Computed values

* PbCuGd (space group #186): HSE calculated band-gap energy 0.00 eV
* SrTaO2N (space group Ama2): HSE calculated band-gap energy 2.13 eV; vs expt.: SrTaO2N (alloy, I4/mcm): band gap 2.16 eV (diffuse reflectance)
* InLiKF5 (space group #15): HSE calculated band-gap energy 7.44 eV
* PZT 50/50 (Pb2ZrTiO6) (space group #6): HSE calculated band-gap energy 3.50 eV
* CaTlSbI6 (space group #149): HSE calculated band-gap energy 2.51 eV
* PtPd3Sr2Ge4 (space group #115): r²SCAN calculated band-gap energy 0.00 eV
* BiInRbH (space group #160): HSE calculated band-gap energy 0.47 eV
* C11H15N3O4S (space group #2): HSE calculated band-gap energy 3.31 eV